TiSiO₄ (titanium orthosilicate) in No. 216, P = 4 GPa by BLYP => volume 20.7 Å³/atom
beta-H₂NiO₂, P = 2 GPa by rev-vdW-DF2 => volume 7.4 Å³/atom; vs expt.: H2NiO2 (P-3m1) at ambient pressure: volume = 7.80 Å³/atom (293 K, diffraction)
CaSnO₂Se in No. 38, P = 10 GPa by PBE (remark: doubtful) => volume 16.4 Å³/atom
manganese zirconium oxide (MnZrO₃) in No. 161, ε_biax = -2% in the (0001) plane by rigid-ion Morse (force field) => volume 12.1 Å³/atom